Computed values

TiTeSe (P-3m1, no. 164) by r2SCAN+rVV10 -> volume 25.0 Å³ per atom
Pt3Pa (Pm-3m, no. 221) by r2SCAN meta-GGA -> calculated density 18.68 g/cm3, energy above the lowest-energy combination of other phases 172 meV atom⁻¹, crystal binding energy relative to isolated atoms 6.77 eV/atom, DOS(E_F) 0.88 per eV per atom
BeSc2C2 (I4/mmm, no. 139) by r2SCAN+rVV10 -> calculated density 3.23 g/cm3, energy above the lowest-energy combination of other phases 81 meV atom⁻¹, crystal binding energy relative to isolated atoms 6.06 eV/atom, DOS(E_F) 0.31 per eV per atom
CaBa2Sb2 (P-3m1, no. 164) by r2SCAN+rVV10 -> calculated density 4.57 g/cm3, energy above the lowest-energy combination of other phases 125 meV atom⁻¹, crystal binding energy relative to isolated atoms 3.62 eV/atom
orthorhombic CaTiO3 (Pnma) by HSE06 hybrid DFT -> theoretical band-gap energy 3.95 eV [experiment: band gap 3.4 eV (single crystal)]
CaGeH (R-3m) by r2SCAN meta-GGA -> calculated density 3.46 g/cm3, energy above the lowest-energy combination of other phases 36 meV atom⁻¹, crystal binding energy relative to isolated atoms 3.35 eV/atom, DOS(E_F) 0.07 per eV per atom
RhMg2H2 (I4/mmm, no. 139) by r2SCAN meta-GGA (remark: the magnetic order is undecided) -> magnetization M 0.02 μ_B/atom
TiSeCl (Pmmn, no. 59) by rev-vdW-DF2 -> magnetization M 0.00 μ_B/atom
Sn2Cs3Br7 (I4/mmm, no. 139) by r2SCAN+rVV10 -> wavenumber of the softest optical phonon 17 1/cm, highest zone-centre vibrational frequency including the LO shift 163 1/cm, in-phase vibration frequency of Cs and its periodic replicas 42 1/cm
BeRh2Si2 (P-3m1, no. 164) by r2SCAN meta-GGA -> calculated density 6.87 g/cm3, energy above the lowest-energy combination of other phases 73 meV atom⁻¹, crystal binding energy relative to isolated atoms 5.43 eV/atom, DOS(E_F) 0.30 per eV per atom
Ga2ZnSe4 (Pmm2, no. 25) by r2SCAN meta-GGA -> magnetization M 0.00 μ_B/atom
SrZn2P2 (P-3m1), carriers: both by PBEsol, with the gap widened to HSE06's -> ion-clamped dielectric constant (E_g increased to the HSE06 value) 9.8, static dielectric constant with the band gap corrected to the HSE06 value 18.4
Hf2LaKO6 (Cm, no. 8) by at 0 K, r2SCAN -> maximum r_ij^S 8.67 pm/V, constant-strain EO figure of merit n³r in the most favorable direction 78.0 pm/V, highest ratio of constant-strain n³r to relative permittivity along the field 3.18 pm/V
VNa2KO4 (I-42m, no. 121), nonmagnetic calculation by r2SCAN+rVV10 -> calculated density 2.84 g/cm3, crystal binding energy relative to isolated atoms 4.83 eV/atom
α-cristobalite GaPO4 by r2SCAN+D4 -> volume 13.4 Å³ per atom [experiment: volume 13.89 Å³/atom (diffraction)]
BaHSI (P63mc, no. 186) by r2SCAN+rVV10 -> max. k_t² 0.6 %, maximum longitudinal piezoelectric strain coefficient 8.9 pC/N, largest e_33 over all crystal orientations 0.10 C/m², largest g_33 over all crystal orientations 152.5 mV m/N, hydrostatic piezoelectric coefficient d_h 4.7 pC/N, largest shear piezoelectric strain constant 12.7 pC/N
ZnMgSi (F-43m, no. 216) by HSE06 hybrid DFT -> calculated density 3.64 g/cm3
BiAuK2 (P63/mmc, no. 194) by r2SCAN+rVV10 -> volume 32.7 Å³ per atom
AlMn4B4 (Immm, no. 71) by r2SCAN meta-GGA -> highest magnetic moment on any atom 2.40 μB, magnetization 0.00 T, magnitude of the spin polarization at the Fermi level 0.0 %, min(E_non-FM) − E_FM -12 meV per magnetic atom
Tl2Hg (P6222, no. 180) by a learned potential, harmonic, on a structure that the potential relaxed and DFT didn't -> wavenumber of the lowest-lying q = 0 optical phonon computed with an ML potential (negative for an unstable mode) -5 1/cm, highest Γ-point phonon frequency without LO-TO splitting (machine-learning potential) 80 1/cm, lowest cell-doubling zone-boundary phonon frequency (MLIP, imaginary modes shown as negative) -5 1/cm, frequency of the most unstable phonon mode with a machine-learned interatomic potential (negative, or 0 if all modes are stable) -5 1/cm, upper limit of the phonon spectrum predicted by an ML potential 89 1/cm
SnMgNa2Te4 (I-4, no. 82) by HSE06 hybrid DFT -> theoretical smallest direct band-gap energy E_g,dir 2.16 eV, bandgap calculated with spin–orbit coupling (SOC) 1.79 eV
LiZnSiPN4 (Pc) by r2SCAN+rVV10 -> highest ¹⁴N NQR frequency 2.125 MHz
Mg2TeI2 (R-3m) by r2SCAN+rVV10 -> ΔE_f -1.13 eV/atom
FeMgB2 (Pnma, no. 62) by a learned potential, quasi-harmonic to first order, on a structure that the potential relaxed and DFT didn't -> axial thermal expansivity (1/c)(dc/dT) at 300 K from an ML potential 7.8 ppm/K
pyrite-type RuS2 by DD-r2SCANH with spin-orbit coupling -> theoretical band-gap energy 1.31 eV [experiment: band gap 1.3 eV]
Ga2CaI4 (Cmmm, no. 65) by r2SCAN meta-GGA -> ion-clamped dielectric constant (r²SCAN) 6.07
Cu2Sr3O4Br2 (I4/mmm, no. 139) by rev-vdW-DF2 -> volume 17.3 Å³ per atom
rhombohedral NbNaO3 (R3c, no. 161) by r2SCAN+rVV10 -> hydrostatic piezoelectric coefficient d_h 12.5 pC/N, lowest eigenvalue of the piezoelectric strain tensor d_3jk (field along polar axis 3) -1.4 pC/N, largest shear piezoelectric strain constant 146.1 pC/N, maximum thickness-shear electromechanical coupling coefficient k² 59.2 %
MgCsBr3 (Pm-3m, no. 221) by DFT-LDA -> absorption length at 30.4 nm (TDDFT) 119.8 nm, absorption length at 58.4 nm (TDDFT) 15.7 nm, reflectance at a wavelength of 30.4 nm from time-dependent density functional theory 0.37 %, reflectance at a wavelength of 58.4 nm from time-dependent density functional theory 8.0 %, absorption length ratio L_abs(30.4 nm)/L_abs(58.4 nm) 7.6
TaBiO4 (C2221, no. 20) by r2SCAN meta-GGA -> volume 18.1 Å³ per atom [experiment: TaBiO4 (Pnna): volume 13.72 Å³/atom (diffraction)]
MoLi2O4 (Pmn21, no. 31) by r2SCAN+rVV10 -> static dielectric constant ε_0 5.1 [experiment: MoLi2O4 (R-3): static permittivity 5.5 (ceramic, at microwave frequency)]
SnKCsClF3 (Pnma, no. 62) by r2SCAN with spin-orbit coupling -> r²SCAN spin-splitting energy ΔE at the VBM 0.000 meV, Rashba spin-orbit coupling strength at the top of the valence band in r2SCAN 0.00 eV Å, r2SCAN spin splitting at the conduction band minimum 0.000 meV, Rashba coupling strength α_R at the bottom of the conduction band in r2SCAN 0.00 eV Å, valley splitting at the valence band maximum (r2SCAN) 0.000 meV